Li<sub>2</sub>SnSe<sub>3</sub> [Cc] / HSE06 hybrid DFT / HSE06 lattice thermal conductivity in the a direction at 300 K from the phonon BTE: 2.91 W/(m K) / lattice contribution to the thermal conductivity along b at 300 K (Boltzmann transport, HSE06 hybrid functional): 2.62 W/(m K) / BTE-predicted c-direction phonon thermal conductivity κ<sub>ph</sub> at 300 K in HSE06: 4.03 W/(m K) / phonon mean free path at 50% cumulative lattice thermal conductivity at 300 K (BTE, HSE06): 61.7 nm / isotopically pure mean κ<sub>L</sub> at 300 K (HSE06, BTE): 3.12 W/(m K) / four-phonon scattering fraction for heat-carrying phonons at 300 K (BTE, HSE06): 14.0 %
zircon-type lutetium orthovanadate / HSE06 hybrid DFT / HSE06 lattice thermal conductivity in the a direction at 300 K from the phonon BTE: 5.96 W/(m K) / lattice contribution to the thermal conductivity along b at 300 K (Boltzmann transport, HSE06 hybrid functional): 5.96 W/(m K) / BTE-predicted c-direction phonon thermal conductivity κ<sub>ph</sub> at 300 K in HSE06: 7.39 W/(m K) / phonon mean free path at 50% cumulative lattice thermal conductivity at 300 K (BTE, HSE06): 25.6 nm / isotopically pure mean κ<sub>L</sub> at 300 K (HSE06, BTE): 6.44 W/(m K) / four-phonon scattering fraction for heat-carrying phonons at 300 K (BTE, HSE06): 7.1 %; vs expt.: thermal conductivity 9.77 W/(m K) (zircon type, along c)
ZnBe<sub>2</sub>Te<sub>3</sub> [Cc] / HSE06 hybrid DFT / HSE06 lattice thermal conductivity in the a direction at 300 K from the phonon BTE: 18.78 W/(m K) / lattice contribution to the thermal conductivity along b at 300 K (Boltzmann transport, HSE06 hybrid functional): 16.85 W/(m K) / BTE-predicted c-direction phonon thermal conductivity κ<sub>ph</sub> at 300 K in HSE06: 18.41 W/(m K) / phonon mean free path at 50% cumulative lattice thermal conductivity at 300 K (BTE, HSE06): 226.0 nm / isotopically pure mean κ<sub>L</sub> at 300 K (HSE06, BTE): 19.50 W/(m K) / four-phonon scattering fraction for heat-carrying phonons at 300 K (BTE, HSE06): 7.0 %
ZnAlON [Pmc2<sub>1</sub>] / HSE06 hybrid DFT / HSE06 lattice thermal conductivity in the a direction at 300 K from the phonon BTE: 29.93 W/(m K) / lattice contribution to the thermal conductivity along b at 300 K (Boltzmann transport, HSE06 hybrid functional): 22.86 W/(m K) / BTE-predicted c-direction phonon thermal conductivity κ<sub>ph</sub> at 300 K in HSE06: 26.84 W/(m K) / phonon mean free path at 50% cumulative lattice thermal conductivity at 300 K (BTE, HSE06): 177.6 nm / isotopically pure mean κ<sub>L</sub> at 300 K (HSE06, BTE): 27.53 W/(m K) / four-phonon scattering fraction for heat-carrying phonons at 300 K (BTE, HSE06): 7.8 %
InCrF<sub>6</sub> [R-3] / HSE06 hybrid DFT (remark: without scattering by spins) / HSE06 lattice thermal conductivity in the a direction at 300 K from the phonon BTE: 3.76 W/(m K) / lattice contribution to the thermal conductivity along b at 300 K (Boltzmann transport, HSE06 hybrid functional): 3.76 W/(m K) / BTE-predicted c-direction phonon thermal conductivity κ<sub>ph</sub> at 300 K in HSE06: 5.42 W/(m K) / isotopically pure mean κ<sub>L</sub> at 300 K (HSE06, BTE): 4.31 W/(m K) / κ<sub>L</sub> along the highest-κ<sub>L</sub> direction (BTE, HSE06, 300 K): 5.42 W/(m K)
AlGeO3 [P-31m] / HSE06 hybrid DFT / HSE06 lattice thermal conductivity in the a direction at 300 K from the phonon BTE: 56.18 W/(m K) / lattice contribution to the thermal conductivity along b at 300 K (Boltzmann transport, HSE06 hybrid functional): 56.18 W/(m K) / BTE-predicted c-direction phonon thermal conductivity κ<sub>ph</sub> at 300 K in HSE06: 29.79 W/(m K) / phonon mean free path at 50% cumulative lattice thermal conductivity at 300 K (BTE, HSE06): 269.2 nm / isotopically pure mean κ<sub>L</sub> at 300 K (HSE06, BTE): 49.14 W/(m K) / four-phonon scattering fraction for heat-carrying phonons at 300 K (BTE, HSE06): 2.4 %
Sr<sub>4</sub>PdO<sub>6</sub> [R-3c] / HSE06 hybrid DFT / HSE06 lattice thermal conductivity in the a direction at 300 K from the phonon BTE: 3.14 W/(m K) / lattice contribution to the thermal conductivity along b at 300 K (Boltzmann transport, HSE06 hybrid functional): 3.14 W/(m K) / BTE-predicted c-direction phonon thermal conductivity κ<sub>ph</sub> at 300 K in HSE06: 3.93 W/(m K) / phonon mean free path at 50% cumulative lattice thermal conductivity at 300 K (BTE, HSE06): 16.6 nm / isotopically pure mean κ<sub>L</sub> at 300 K (HSE06, BTE): 3.41 W/(m K) / four-phonon scattering fraction for heat-carrying phonons at 300 K (BTE, HSE06): 6.3 %
calcite-type ScBO3 [R-3c] / HSE06 hybrid DFT / HSE06 lattice thermal conductivity in the a direction at 300 K from the phonon BTE: 18.81 W/(m K) / lattice contribution to the thermal conductivity along b at 300 K (Boltzmann transport, HSE06 hybrid functional): 18.81 W/(m K) / BTE-predicted c-direction phonon thermal conductivity κ<sub>ph</sub> at 300 K in HSE06: 17.74 W/(m K) / phonon mean free path at 50% cumulative lattice thermal conductivity at 300 K (BTE, HSE06): 31.9 nm / isotopically pure mean κ<sub>L</sub> at 300 K (HSE06, BTE): 18.66 W/(m K) / four-phonon scattering fraction for heat-carrying phonons at 300 K (BTE, HSE06): 5.0 %; vs expt.: thermal conductivity 23 W/(m K) (along c, 300 K, absolute steady-state longitudinal heat flow)
murdochite-type Ni<sub>6</sub>MnO<sub>8</sub> / HSE06 hybrid DFT (remark: without scattering by spins) / HSE06 lattice thermal conductivity in the a direction at 300 K from the phonon BTE: 14.75 W/(m K) / lattice contribution to the thermal conductivity along b at 300 K (Boltzmann transport, HSE06 hybrid functional): 14.75 W/(m K) / BTE-predicted c-direction phonon thermal conductivity κ<sub>ph</sub> at 300 K in HSE06: 14.75 W/(m K) / isotopically pure mean κ<sub>L</sub> at 300 K (HSE06, BTE): 15.00 W/(m K) / HSE06 lattice thermal conductivity along the most conductive direction at 300 K: 14.75 W/(m K)
wolframite-type indium niobate / HSE06 hybrid DFT / HSE06 lattice thermal conductivity in the a direction at 300 K from the phonon BTE: 9.51 W/(m K) / lattice contribution to the thermal conductivity along b at 300 K (Boltzmann transport, HSE06 hybrid functional): 6.38 W/(m K) / BTE-predicted c-direction phonon thermal conductivity κ<sub>ph</sub> at 300 K in HSE06: 11.64 W/(m K) / phonon mean free path at 50% cumulative lattice thermal conductivity at 300 K (BTE, HSE06): 35.4 nm / isotopically pure mean κ<sub>L</sub> at 300 K (HSE06, BTE): 9.19 W/(m K) / four-phonon scattering fraction for heat-carrying phonons at 300 K (BTE, HSE06): 4.3 %
Mg<sub>2</sub>CdZnO<sub>4</sub> [I-42m] / HSE06 hybrid DFT / HSE06 lattice thermal conductivity in the a direction at 300 K from the phonon BTE: 27.99 W/(m K) / lattice contribution to the thermal conductivity along b at 300 K (Boltzmann transport, HSE06 hybrid functional): 27.99 W/(m K) / BTE-predicted c-direction phonon thermal conductivity κ<sub>ph</sub> at 300 K in HSE06: 16.63 W/(m K) / phonon mean free path at 50% cumulative lattice thermal conductivity at 300 K (BTE, HSE06): 87.9 nm / isotopically pure mean κ<sub>L</sub> at 300 K (HSE06, BTE): 25.63 W/(m K) / four-phonon scattering fraction for heat-carrying phonons at 300 K (BTE, HSE06): 5.8 %
GaSiO3 [P-31m] / HSE06 hybrid DFT / HSE06 lattice thermal conductivity in the a direction at 300 K from the phonon BTE: 50.75 W/(m K) / lattice contribution to the thermal conductivity along b at 300 K (Boltzmann transport, HSE06 hybrid functional): 50.75 W/(m K) / BTE-predicted c-direction phonon thermal conductivity κ<sub>ph</sub> at 300 K in HSE06: 30.78 W/(m K) / phonon mean free path at 50% cumulative lattice thermal conductivity at 300 K (BTE, HSE06): 309.8 nm / isotopically pure mean κ<sub>L</sub> at 300 K (HSE06, BTE): 44.69 W/(m K) / four-phonon scattering fraction for heat-carrying phonons at 300 K (BTE, HSE06): 2.5 %